Computed values

wurtzite gallium phosphide was studied in GFN1-xTB (tight binding), where its volume per atom equals 23 Å^3/atom. As measured, GaP (F-43m) has a volume of 20.24 Å³/atom (diffraction).